BaCaAgBi (F-43m, cubic) | MACE-MPA-0 (machine-learned potential) | compression modulus 24 GPa
Cu3Au-type MnPt3 | DFT-r2SCAN | cell volume per atom 14.9 Å³ per atom; vs expt.: volume 14.83 Å³/atom (diffraction)
InGaAl2N4 (R-3m, rhombohedral), -3% strain along [0001], no Poisson relaxation | DFT-r2SCAN | average nearest-neighbour interatomic distance 2.075 Å | smallest first-neighbour distance of nitrogen 2.038 Å | d_max from N to its first coordination shell 2.239 Å
CsCl-type CsBr (Pm-3m) | DFT-PBEsol | cell volume per atom 38.3 Å³ per atom